Simulation summary

the (112̄0) HgZn₃S₃Se surface (R3m) (5.9 Å film) was studied in HSE06 hybrid DFT, where its theoretical VBM–CBM gap equals 2.7 eV. The (010) surface of In5P2Sb3 (Immm) (11.5 Å film) was studied in HSE06 hybrid DFT, where its theoretical VBM–CBM gap equals 0.0 eV. Within HISS+SOC, a slab model of the (100) surface of InBiS₂ (about 12 Å thick (on the ordered crystal's own axes), with Se for the outermost S) is found to have a theoretical VBM–CBM gap of 0.0 eV. the (1 1 0) TaPtAl surface (F4̄3m) (14.9 Å film) was studied in HSE06 hybrid DFT, where its theoretical VBM–CBM gap equals 0.0 eV. Within HSE06 hybrid DFT, a slab model of the (100) surface of CaFe₂SiP (about 8 Å thick, with Sr for the outermost Ca) is found to have a theoretical VBM–CBM gap of 0.0 eV. the (1 0 0) RhAu₄ surface (I4/m) (9.5 Å film) was studied in HSE06 hybrid DFT, where its theoretical VBM–CBM gap equals 0.0 eV. W₂Ga₂Al₇ (C2/m) was studied in optB86b-vdW, where its theoretical VBM–CBM gap equals 0.0 eV. Within DFT-LDA, ThOPo (P4/nmm) is found to have a theoretical VBM–CBM gap of 0.4 eV. the (0 1 0) monoclinic wolframite scandium orthoniobate surface (11.3 Å film) was studied in mBEEF, where its theoretical VBM–CBM gap equals 4.1 eV. Measurements on ScNbO4 (P2/c) find an optical gap of 4.8 eV (from a fit with excitons, not a Tauc plot, at room temperature, by diffuse reflectance, on a powder). CuAuO₂ (P6₃/mmc) was studied in HSE06 hybrid DFT, where its theoretical VBM–CBM gap equals 0.0 eV. Within HSEsol, the (0 1 0) Ba₂SbSnP surface (P2₁/m) (6.9 Å film) is found to have a theoretical VBM–CBM gap of 1.2 eV. Within r²SCAN+SOC, the (11-20) surface of Zr2PbC (P63/mmc) (6.7 Å film) is found to have a theoretical VBM–CBM gap of 0.0 eV. Within HSE06 hybrid DFT, the (1 1 0) Zr₂NbAg surface (P4/mmm) (7.2 Å film) is found to have a theoretical VBM–CBM gap of 0.0 eV. Within MS-PBEl, YHOS (P2₁/m) is found to have a theoretical VBM–CBM gap of 3.2 eV. the (1 0 0) MnFe₂Co₃ surface (Cmmm) (8.3 Å film) was studied in DFT-LDA, where its theoretical VBM–CBM gap equals 0.0 eV. Within HSE06 hybrid DFT, the (11-20) surface of Ni2CuAl4 (R3m) (4.1 Å film) is found to have a theoretical VBM–CBM gap of 0.0 eV.